Computed values

When a (10-10) slab of CoIn (P6/mmm, #191) (10.4 Å slab) is calculated with HSE06, the calculated band-gap energy is 0.00 eV. We ran BLYP on ScPtPdIn (F-43m, #216) and found that its calculated band-gap energy is 0.00 eV. We ran PBEsol on a (010) slab of Cu2HgGeSTe3 (Cm, #8) (4.2 Å slab) and found that its calculated band-gap energy is 0.84 eV. When SnGeBi2Se5 (Cm, #8) is calculated with optB86b-vdW, the calculated band-gap energy is 0.25 eV. We ran HSE06 on a (110)-oriented slab of Ca5ZnIn4 (approximately 8 Å thick, with Al on the outermost In sites) and found that its calculated band-gap energy is 0.00 eV. When an ultrathin sheet of GeGaSbSe (P3m1, #156) (thickness 1 layer) is calculated with MS1, the calculated band-gap energy is 0.88 eV. When Si2CSn (Fmm2, #42) is calculated with r²SCAN+SOC, the calculated band-gap energy is 0.00 eV. We ran r²SCAN+rVV10 on a (100) slab of CoAu3Cu2Sn6 (C2/m, #12) (19.4 Å slab) and found that its calculated band-gap energy is 0.00 eV. We ran HSE06 on Sc2SbBi (Pbcm) and found that its calculated band-gap energy is 0.00 eV. We ran B1WC on La6Mn2InGaS14 (P3, #143) (remark: not the ground state) and found that its calculated band-gap energy is 2.60 eV. When BaSrPbS4 (P2_1/m, #11) is calculated with M11, the calculated band-gap energy is 6.60 eV. When Sn3Si6C (Imm2, #44) is calculated with LDA, the calculated band-gap energy is 0.00 eV. We ran HSE06 on a (100) slab of La2ScTe2S2 (I4/mmm, #139) (11.9 Å slab) and found that its calculated band-gap energy is 0.00 eV. We ran evGW@r²SCAN on Sr3SeTeS (C2/m, #12) and found that its calculated band-gap energy is 3.58 eV. When Rb2Li2Zn2Te3S (C2, #5) is calculated with HSE06, the calculated band-gap energy is 2.38 eV. We ran HSE03 on Ra2SrPtO6 (Fm-3m, #225) and found that its calculated band-gap energy is 0.00 eV. We ran HISS+SOC on a (100) slab of BaMgBi2 (P4/nmm, #129) (4.7 Å slab) and found that its calculated band-gap energy is 0.35 eV. When a (110) slab of TiRhCuSn (F-43m, #216) (4.4 Å slab) is calculated with r²SCAN+SOC, the calculated band-gap energy is 0.00 eV. We ran HSE06 on CsRb3Ba4As2Sb2 (I4mm, #107) and found that its calculated band-gap energy is 1.34 eV. We ran HSE06 on a (110) slab of SrAuP (P2_13, #198) (9.3 Å slab) and found that its calculated band-gap energy is 1.09 eV. When a (11-20)-oriented slab of Sc2InS (~9 Å thick, indexed on the ordered crystal's axes) is calculated with MS-PBEl, the calculated band-gap energy is 0.00 eV. We ran r2SCAN on a (10-10) slab of Ti3MoAl2 (P-3m1, #164) (7.7 Å slab) and found that its calculated band-gap energy is 0.00 eV. When a (001) slab of PtPd8Sn2 (Immm, #71) (11.8 Å slab) is calculated with HISS, the calculated band-gap energy is 0.00 eV. When a (001) slab of RhGe (Pnma, #62) (6.5 Å slab) is calculated with PBEsol, the calculated band-gap energy is 0.00 eV. Measurements on bulk RhGe (Pnma) find a band gap of 0 eV (a metal, no gap). When a (110) slab of MgHN (Ama2, #40) (8.8 Å slab) is calculated with rev-vdW-DF2, the calculated band-gap energy is 2.09 eV. We ran PBEsol on a (001) slab of Ag8In2Sn (C2/m, #12) (12.7 Å slab) and found that its calculated band-gap energy is 0.00 eV. When a (100) slab of LaRhNiGa2 (P4/nmm, #129) (6.4 Å slab) is calculated with HSE06, the calculated band-gap energy is 0.00 eV. We ran HSE06 on a (010) slab of InGa2N2As (Imm2, #44) (5.4 Å slab) and found that its calculated band-gap energy is 0.00 eV. When a (100)-oriented slab of Fe2Pd8Ag (thickness t ≈ 13 Å (ordered-cell indices), Ru substitution at the outermost Fe sites) is calculated with OFR2, the calculated band-gap energy is 0.00 eV. We ran HSE06 on Hf4Zr4Ir4Co3Ni (P-43m, #215) (remark: not the ground state) and found that its calculated band-gap energy is 0.00 eV. We ran HISS on a (001) slab of AlP (P4_2/mnm, #136) (3.9 Å slab) and found that its calculated band-gap energy is 3.47 eV. As measured, bulk AlP (zincblende, F-43m) has a band gap of 2.42 eV (300 K, indirect). We ran HSE06+D3 on AuAlS2 (Ibam) and found that its calculated band-gap energy is 2.32 eV.